DFT results

At the linear response in PBEsol level, ScNb₃Ru₄ (Im-3m, #229) shows an electron-phonon coupling λ of 1.79. At the linear response in PBEsol level, Ti₂B₂N (R-3m, #166) shows an electron-phonon coupling λ of 0.60. At the linear response in PBEsol level, MgTiRh2 (Fm-3m) shows an electron-phonon coupling λ of 0.06. According to linear response in PBEsol, Ac₂Cu (I4/mmm, #139) has an electron-phonon coupling λ of 1.08. According to linear response in PBEsol, TiSiS (I4/mmm, #139) has an electron-phonon coupling λ of 0.26. At the linear response in PBEsol level, Pt₂NbAl (P6₃/mmc, #194) shows an electron-phonon coupling λ of 0.52. At the linear response in PBEsol level, NaLi₄ (I4/m, #87) shows an electron-phonon coupling λ of 0.33. At the linear response in PBEsol level, TiAs₂S₂ (R-3m, #166) shows an electron-phonon coupling λ of 0.27. At the linear response in PBEsol level, BaPdSb (P-6m2, #187) shows an electron-phonon coupling λ of 0.51. At the linear response in PBEsol level, LuPdCd (P-62m) shows an electron-phonon coupling λ of 0.52. According to linear response in PBEsol, Ca₂AgGa (Fm-3m, #225) has an electron-phonon coupling λ of 0.45. At the linear response in PBEsol level, La₇Lu (Fm-3m, #225) shows an electron-phonon coupling λ of 1.32. At the linear response in PBEsol level, LuYAg₂ (Fm-3m, #225) shows an electron-phonon coupling λ of 0.31. At the linear response in PBEsol level, TiZnAl (Cmmm, #65) shows an electron-phonon coupling λ of 0.22. According to linear response in PBEsol, LiCaLaIr3 (R3m) has an electron-phonon coupling λ of 0.75. According to linear response in PBEsol, Ta4GaC3 (R-3m) has an electron-phonon coupling λ of 0.67. At the linear response in PBEsol level, Ca₄Cu₃H₁₂ (Im-3m, #229) shows an electron-phonon coupling λ of 0.37. According to linear response in PBEsol, δ-AuSn (P6₃/mmc, #194) has an electron-phonon coupling λ of 0.49. At the linear response in PBEsol level, ZrNb₇ (R-3m, #166) shows an electron-phonon coupling λ of 1.51. According to linear response in PBEsol, C15 RbBi₂ has an electron-phonon coupling λ of 0.91. Measurements on RbBi2 (Fd-3m) find an electron–phonon coupling constant of 0.82 (single crystal, by McMillan's formula, McMillan formula from measured Tc and calorimetric Debye temperature). At the linear response in PBEsol level, YPt₅Al₂ (I4/mmm, #139) shows an electron-phonon coupling λ of 0.15. According to linear response in PBEsol, TaAs₂S₂ (P3m1, #156) has an electron-phonon coupling λ of 0.74. At the linear response in PBEsol level, LiScIrGa (F-43m) shows an electron-phonon coupling λ of 0.55. According to linear response in PBEsol, Li₂AgSi₂ (I4₁/amd, #141) has an electron-phonon coupling λ of 0.28. According to linear response in PBEsol, LiAuGe (F-43m) has an electron-phonon coupling λ of 0.70. At the linear response in PBEsol level, Cd₃In (Pm-3m, #221) shows an electron-phonon coupling λ of 0.65. At the linear response in PBEsol level, TlInPb₂ (P4/mmm, #123) shows an electron-phonon coupling λ of 1.06. According to linear response in PBEsol, Zr₃Te₂ (I4/mmm, #139) has an electron-phonon coupling λ of 0.30. According to linear response in PBEsol, LiRuGa2 (P4/mmm) has an electron-phonon coupling λ of 0.26. According to linear response in PBEsol, Sc₂TaWC₄ (R-3m, #166) has an electron-phonon coupling λ of 0.81. According to linear response in PBEsol, C11b niobium disilicide has an electron-phonon coupling λ of 0.32. At the linear response in r2SCAN level, SrGeH (Cmcm) shows an electron-phonon coupling λ of 0.57.